Ag2GaSbS4 [Pmn21] | DFT (r2SCAN) | EFG V_zz (Sb): -17.3 ×10²¹ V/m² | Sb-site field-gradient asymmetry parameter: 0.15 | absolute value of the nuclear quadrupole coupling constant of antimony: 227 MHz | highest NQR transition frequency for Sb: 67.6 MHz
orthorhombic Ba2CoF6 [Cmce] | r2SCAN+U | Curie–Weiss temperature: -0.25 K
SnP2 [Pa-3], 119Sn Mössbauer spectrum | DFT (r2SCAN) | Sn IS vs. CaSnO3 or SnO2: 1.67 mm/s | nuclear quadrupole splitting of Sn: 0.00 mm/s
orthorhombic KNaPo [Pnma] | r2SCAN+rVV10 shifted to the HSE06 gap | refractive index at 589 nm for light polarized along a: 2.53 | refractive index at 589 nm for light polarized along b: 2.55 | index of refraction along c at a wavelength of 589 nm: 2.60
Pd7Al2Si2 [Imm2] | DFT (r2SCAN) | N(E_F): 0.22 per eV per atom
rhombohedral Ga2S3 [R-3m] | r2SCAN+rVV10 | shear modulus: 26.8 GPa | tensile modulus: 67.7 GPa | Poisson's coefficient ν: 0.26 | mass density: 4.15 g/cm³ | K: 35.1 GPa | universal anisotropy index A^U: 3.1; vs experiment: Ga2S3 (Cc): bulk modulus 49 GPa (powder, high-pressure X-ray diffraction data of Lai et al.); Ga2S3 (hexagonal): density 3.7 g/cm³
hexagonal Ba2Mg12Zn7 [P-6] | DFT (r2SCAN) | Ba 5d PDOS at E_F (states/eV/Ba atom): 0.95 | Zn 3d PDOS at E_F (states/eV/Zn atom): 0.004
trigonal CeThNi2Ge2 [P-3m1] | hybrid DFT (HSE06) | calculated band gap: 0.00 eV
tetragonal V5MoFe4 [P4/mmm] | DFT (r2SCAN) | V 3d PDOS at E_F (states/eV/V atom): 0.76 | Mo 4d PDOS at E_F (states/eV/Mo atom): 0.28 | Fe 3d PDOS at E_F (states/eV/Fe atom): 0.41
KNd(SO4)2 [P-1] | r2SCAN shifted to the HSE06 gap | 589 nm refractive index along an indicatrix axis inclined at 25° to b: 1.65 | refractive index at 589 nm at 50° to the c axis: 1.69 | RI at 589 nm (vibration direction 40° from a): 1.69
Sc4Bi2AsTe [P2/m] | r2SCAN+rVV10 | n(Sc 3d) per atom summed over filled states: 1.8 | centroid of the occupied Sc 3d PDOS (E_F = 0): -2.67 eV | n(Bi 6s) per atom summed over filled states: 1.7 | centroid of the occupied Bi 6s PDOS (E_F = 0): -11.29 eV | n(Bi 6p) per atom summed over filled states: 4.0 | centroid of the occupied Bi 6p PDOS (E_F = 0): -2.75 eV
orthorhombic SrO3 [Aea2] | hybrid DFT (HSE06) | calculated band gap: 4.48 eV
C9H8N2O7 [Fdd2] | r2SCAN+rVV10 | calculated band gap: 4.64 eV
monoclinic Ba3ZnW2O9 [C2] | r2SCAN+U | electron m* (∥ b): 0.63 mₑ | m_e* (23° from [101]): 7.6 mₑ
triclinic La2Bi7O14 [P1] | r2SCAN+rVV10 | calculated smallest valence-to-conduction band separation at the same k-point: 0.66 eV | bandgap calculated with spin–orbit coupling (SOC): 0.49 eV
tetragonal Zr8Ni3Ag [P4/mmm] | DFT (r2SCAN) | shear modulus: 47.2 GPa | tensile modulus: 125 GPa | Poisson's coefficient ν: 0.32 | mass density: 7.31 g/cm³ | K: 119 GPa | universal anisotropy index A^U: 0.45